LiNbO3 (R-3c): theory against experiment

Lattice constant a: calculated: DFT-PBEsol 5.19 Å | expt.: 5.138 Å (diffraction)
Volume: calculated: MACE-MPA-0 (machine-learned potential) 10.19 Å³/atom; DFT (LDA) 8.953 Å³/atom; DFT-PBEsol 9.432 Å³/atom | expt.: 10.29 Å³/atom (diffraction)
Lattice constant c: calculated: DFT-PBEsol 12.13 Å | expt.: 13.499 Å (diffraction)